Sn6CuTe2 (space group P-62m) by SG4 → volume 26 Å³/atom
NaCa3Ta4N8 (space group R-3m) by PET-OMat-S (machine-learned potential) → volume 12 Å³/atom
Ta5W4Mo (space group P4/mmm) by r2SCAN → volume 17 Å³/atom
Mg3PdAu5Zn3 (space group Imm2) by CHGNet 0.3.0 (machine-learned potential) → volume 17 Å³/atom
ZnCoC4N4Se4 (space group I-4) by PBEsol → volume 21 Å³/atom
YRuPO (space group P4/nmm) by r2SCAN → volume 16 Å³/atom
SrCrF6 (space group R-3m) by r2SCAN → volume 12 Å³/atom; vs lab value: volume 12.52 Å³/atom (diffraction)
ScZrP2 (space group P4/mmm) by PBEsol → volume 18 Å³/atom
p-chloranil (C6Cl4O2) by rVV10 → volume 16 Å³/atom; vs lab value: volume 17.01 Å³/atom (100 K, diffraction)
C10H9BrClNO2 (space group P2_1), external pressure of 8 GPa by r²SCAN+rVV10+SOC (remark: doubtful: the cell isn't fully relaxed) → volume 8 Å³/atom; vs lab value: C10H9BrClNO2 (P21) at ambient pressure: volume 10.69 Å³/atom (110 K, diffraction)
Sc5BiSe4 (space group Immm), (001) biaxial strain, ε = -0.5% by r2SCAN → volume 22 Å³/atom
MgAu2Ga (space group Fm-3m), (001) biaxial strain, ε = +0.8% by PBEsol → volume 17 Å³/atom; vs lab value: unstrained MgAu2Ga (P63/mmc): volume 17.91 Å³/atom (297 K, diffraction)
Hg5Al2 (space group C2/c) by r2SCAN → volume 23 Å³/atom
Rb2KCu3As2 (space group R-3m) by MACE-MPA-0 (machine-learned potential) → volume 28 Å³/atom
Zr4HfSiN2 (space group P-6m2) by LDA → volume 16 Å³/atom
36H-silicon carbide, under uniaxial strain of +4.5% in the [0001] direction by r2SCAN → volume 11 Å³/atom; vs lab value: unstrained SiC (P3m1): volume 10.33 Å³/atom (diffraction)